Simulation summary

According to DFT (r2SCAN), La2H4Se (space group P-3m1) has a shear modulus of 35 GPa and a Young's modulus of 89 GPa.
According to DFT (r2SCAN), TaNbN (space group P4/nmm, tetragonal) has a shear modulus of 111 GPa and a Young's modulus of 294 GPa.
At the r2SCAN+D4 level, the (0001) surface of Bi3Sb (space group R3m) shows a surface energy of 0.27 J/m2.
According to DFT (r2SCAN), PdPt7 (space group Fm-3m, cubic) has an energy of formation of -0.02 eV/atom.
At the DFT (r2SCAN) level, NiMo17N36 (space group R3m, rhombohedral) shows a net moment of 0.00 μB/atom.
According to DFT (r2SCAN), the MgTi3(111) surface (space group Pm-3m, cubic) has a work function of 4.05 eV.
According to r2SCAN+rVV10, the point defect V_Ag^0 in Ag2ZnSiTe4 (space group I-4, tetragonal) (Ag-rich) has a defect formation energy of 0.30 eV.
According to DFT (r2SCAN), the (331) surface of WTc2Si (space group Fm-3m) has a work function of 4.52 eV.
According to DFT (r2SCAN), the Mg36MoIr17(111) surface (space group P4/mmm, tetragonal) has a surface energy of 1.61 J/m2.
According to r2SCAN+rVV10, the K3VSe4(213) surface (space group I-42m, tetragonal) (remark: perhaps lowered by a distortion) has a surface energy of 0.15 J/m2.
According to hybrid DFT (HSE06), SrLaFeSnO6 (space group Pc) has an energy of formation of -2.48 eV/atom.
At the r2SCAN+rVV10 level, the point defect V_Sn^0 in PdSnS (space group P213, cubic) shows a change of the net moment by a vacancy of 0.87 μB.
According to r2SCAN+rVV10, the TiSCl(013) surface (space group Pmmn, orthorhombic) has a surface energy of 0.27 J/m2.
According to r2SCAN+rVV10, against HSE06's band edges, the point defect C_N in orthorhombic magnesium germanium nitride (space group Pna21, orthorhombic) has a defect's donor level, below the conduction-band bottom of 3.53 eV, a dopant acceptor level above the valence-band top of 2.00 eV and a defect's deepest level, from the nearer band edge of 2.00 eV.
According to r2SCAN+rVV10, AgCdGaTe3 (space group C2221, orthorhombic) has a theoretical least direct gap of 0.84 eV.
According to hybrid DFT (HSE06), Ca2SbH (space group P4/nmm) has a theoretical least direct gap of 1.84 eV.
According to DFT (r2SCAN), the Sr2CuZn2(010) surface (space group Cmcm, orthorhombic) (remark: on (010), next to Sr and Zn) has a barrier to splitting gaseous H2 in r2SCAN of 0.298 eV, a transition-state energy for splitting H2 in r2SCAN of 0.30 eV and an energy of H2's fragments side by side in r2SCAN of -0.63 eV.
According to a learned potential, on slabs that it relaxed and DFT didn't, rhombohedral perovskite BiAlO3 has a mean surface energy of the equilibrium shape, from slabs that a learned potential relaxed and DFT didn't of 1.19 J/m², a share of the equilibrium shape on its main form of face, from slabs that a learned potential relaxed and DFT didn't of 65 %, a flatness of the equilibrium shape, from slabs that a learned potential relaxed and DFT didn't of 1, an elongation of the equilibrium shape, from slabs that a learned potential relaxed and DFT didn't of 1.05 and a sphericity of the equilibrium shape, from slabs that a learned potential relaxed and DFT didn't of 0.90.
According to DFT (r2SCAN), CaIrSn2 (space group Cmcm, orthorhombic) has a theoretical band gap of 0.00 eV.
According to DFT (r2SCAN), the CoIrBe2(111) surface (space group Fm-3m, cubic) has a surface energy of 2.66 J/m2.
According to hybrid DFT (HSE06), GaAl7Ta16O48 (space group Fmmm, orthorhombic) has a theoretical band gap of 1.09 eV.
At the derived from HSE06, and from the study of self-trapping (r2SCAN+rVV10, with the carrier's self-interaction removed), with any spin-orbit correction level, (NH3OH)2C4O4N10·H2O (space group P-1, triclinic) shows a theoretical band gap, with any spin-orbit shift, less the depth of the self-trapped hole's level of 0.95 eV.
According to G0W0 from r2SCAN (with r2SCAN's spin-orbit coupling added), Li2MgSnS4 (space group Pmn21, orthorhombic) has a theoretical least direct gap by G0W0 with spin-orbit coupling of 4.31 eV and a theoretical excess of the least direct gap over the band gap by G0W0 with spin-orbit coupling of 0.00 eV.
According to DFT (r2SCAN), Ca3Ga2O6 (space group P21/c, monoclinic) has a bulk modulus of 86 GPa.
According to hybrid DFT (HSE06), magnesium thioaluminate (space group R-3m, rhombohedral) has a theoretical least direct gap of 3.17 eV. Experimentally, MgAl2S4 (Pnma) has a band gap of 4.33 eV (single crystal, 13 K, optical absorption).
At the r2SCAN+rVV10 level, BaPt(PO4)2 (space group C2/m, monoclinic) shows an energy of formation of -2.26 eV/atom.
According to DFT (r2SCAN), TlAg16B15Se32 (space group I-4, tetragonal) has a volume of 19.6 Å³/atom.
According to rev-vdW-DF2, Ti2SbSe6 (space group C2/m, monoclinic) has a density of 5.32 g/cm³, an energy above competing phases of 49 meV/atom and a states at Fermi level of 0.32 per eV per atom.
According to r2SCAN+rVV10, PbTbCuSe3 (space group Pnma) has an energy of formation of -1.20 eV/atom.
At the optB86b-vdW level, SnGe2As3 (space group P-3m1, trigonal) shows a volume of 21.1 Å³/atom.
At the the study of a defect in DD-RSH-CAM (with r2SCAN+rVV10's lattice and size correction) level, Se on As's site in beta-As2Te3 (space group R-3m) shows a defect's donor level by DD-RSH-CAM, below the conduction-band bottom of 0.18 eV, a defect's acceptor level by DD-RSH-CAM, above the valence-band top of 0.19 eV and a defect's deepest level by DD-RSH-CAM, from the nearer band edge of 0.18 eV.
According to r2SCAN+rVV10, PtIn15Se16S8 (space group Cm) has a volume of 32.4 Å³/atom.